Compound & Space group & System & Method & Result & experiment \\
\hline
Sn2Ge3C & Cm & - & DFT (r2SCAN) & a-axis lattice constant 13.10 Å; lattice parameter b 3.952 Å; c 5.643 Å; ρ$_{calc}$ 5.861 g/cc; average nearest-neighbor distance ⟨d$_{NN}$⟩ 2.236 Å; cell angle beta (conventional cell) 114.9 deg & - \\
Cd$_5$Zn$_2$Se$_2$Te$_5$ & No. 160 & uniaxial [0001] strain of +1.6% & DFT (r2SCAN) & a-axis lattice constant 4.436 Å; c 78.15 Å; ρ$_{calc}$ 5.569 g/cc; average nearest-neighbor distance ⟨d$_{NN}$⟩ 2.711 Å; minimum first-shell distance around Se 2.643 Å; largest Se–ligand distance in the first coordination shell 2.701 Å & - \\
C$_{18}$H$_{10}$S$_2$ & No. 14 & - & r2SCAN+D3(BJ) & a-axis lattice constant 9.297 Å; lattice parameter b 5.861 Å; c 13.17 Å; ρ$_{calc}$ 1.566 g/cc; average nearest-neighbor distance ⟨d$_{NN}$⟩ 1.209 Å; cell angle beta (conventional cell) 120.9 deg & b = 5.904 Å (single crystal, 120 K, single-crystal X-ray diffraction, on the paper's own axes) \\
RuO$_4$ & No. 15 & (001)-plane biaxial strain: +1% & HSE06+D3 & a-axis lattice constant 9.497 Å; lattice parameter b 4.562 Å; c 8.601 Å; ρ$_{calc}$ 3.296 g/cc; average nearest-neighbor distance ⟨d$_{NN}$⟩ 1.670 Å; minimum first-shell distance around O 1.670 Å & unstrained RuO4 (monoclinic, C2/c): density = 3.29 g/cm³ (298 K) \\
VMn$_2$Si & No. 123 & (001)-plane biaxial strain: +3% & DFT (PBEsol) & a-axis lattice constant 4.034 Å; c 2.803 Å; ρ$_{calc}$ 6.875 g/cc; average nearest-neighbor distance ⟨d$_{NN}$⟩ 2.456 Å; minimum first-shell distance around Mn 2.456 Å; largest Mn–ligand distance in the first coordination shell 2.456 Å & - \\
Nb5CoRu5Pt & Imm2 & - & DFT (r2SCAN) & a-axis lattice constant 4.306 Å; lattice parameter b 12.83 Å; c 6.628 Å; ρ$_{calc}$ 11.10 g/cc; average nearest-neighbor distance ⟨d$_{NN}$⟩ 2.603 Å & - \\
MnFe$_7$ & No. 139 & - & DFT (PBEsol) & a-axis lattice constant 3.941 Å; c 11.12 Å; ρ$_{calc}$ 8.577 g/cc; average nearest-neighbor distance ⟨d$_{NN}$⟩ 2.407 Å; minimum first-shell distance around Fe 2.403 Å; largest Fe–ligand distance in the first coordination shell 2.422 Å & - \\
NbTe$_4$ & No. 124 & - & DFT (r2SCAN) & a-axis lattice constant 6.599 Å; c 6.939 Å; ρ$_{calc}$ 6.631 g/cc; average nearest-neighbor distance ⟨d$_{NN}$⟩ 2.900 Å; minimum first-shell distance around Te 2.900 Å; largest Te–ligand distance in the first coordination shell 2.969 Å & a = 6.499, c = 6.837 Å (tP10 subcell, subcell of the true structure) \\
Ti$_2$AlC MAX phase & No. 194 & uniaxial [1$\bar{1}$00] strain of -1% & DFT (r2SCAN) & a-axis lattice constant 3.033 Å; c 13.74 Å; ρ$_{calc}$ 4.063 g/cc; average nearest-neighbor distance ⟨d$_{NN}$⟩ 2.289 Å; minimum first-shell distance around C 2.091 Å; largest C–ligand distance in the first coordination shell 2.102 Å & unstrained Ti2AlC (Cr2AlC type, P63/mmc): a = 3.04 Å; unstrained Ti2AlC (P63/mmc): density = 4.11 g/cm³ \\
W$_2$MoSe$_3$STe$_2$ & No. 1 & ordered, space group Cm, 42% unlike pairs & HSE06+D3 & a-axis lattice constant 17.23 Å; lattice parameter b 3.321 Å; c 6.992 Å; ρ$_{calc}$ 8.547 g/cc; average nearest-neighbor distance ⟨d$_{NN}$⟩ 2.514 Å & - \\
scheelite-type CaMoO$_4$ & No. 88 & - & hybrid DFT (HSE06) & a-axis lattice constant 5.247 Å; c 11.46 Å; ρ$_{calc}$ 4.210 g/cc; average nearest-neighbor distance ⟨d$_{NN}$⟩ 1.881 Å; minimum first-shell distance around Ca 2.462 Å; largest Ca–ligand distance in the first coordination shell 2.491 Å & a = 5.23, c = 11.44 Å, density = 4.23 g/cm³ (powellite) \\
CrMo$_3$C$_2$N$_2$ & No. 187 & - & DFT (r2SCAN) & a-axis lattice constant 2.849 Å; c 11.10 Å; ρ$_{calc}$ 8.345 g/cc; average nearest-neighbor distance ⟨d$_{NN}$⟩ 2.130 Å & - \\
VZnGa2 & I-4m2 & +2.4% uniaxial strain along [001] & DFT (r2SCAN) & a-axis lattice constant 3.630 Å; c 8.803 Å; ρ$_{calc}$ 7.323 g/cc; average nearest-neighbor distance ⟨d$_{NN}$⟩ 2.567 Å; minimum first-shell distance around Zn 2.567 Å; largest Zn–ligand distance in the first coordination shell 2.853 Å & - \\
Nb$_4$CoPt$_3$Al$_4$ & No. 6 & uniaxial [010] strain of -1.6% & DFT (r2SCAN) & a-axis lattice constant 6.627 Å; lattice parameter b 3.708 Å; c 7.530 Å; ρ$_{calc}$ 10.08 g/cc; average nearest-neighbor distance ⟨d$_{NN}$⟩ 2.509 Å; minimum first-shell distance around Pt 2.406 Å & - \\
Ag3LaGa2O6 & C2/m & -2% uniaxial strain along [100] & hybrid DFT (HSE06) & a-axis lattice constant 5.468 Å; lattice parameter b 9.766 Å; c 6.499 Å; ρ$_{calc}$ 6.948 g/cc; average nearest-neighbor distance ⟨d$_{NN}$⟩ 2.060 Å; minimum first-shell distance around Ag 2.077 Å & - \\
Pt3Ni4Ge4 & P3m1 & - & DFT (r2SCAN) & a-axis lattice constant 3.956 Å; c 11.50 Å; ρ$_{calc}$ 11.83 g/cc; average nearest-neighbor distance ⟨d$_{NN}$⟩ 2.405 Å & - \\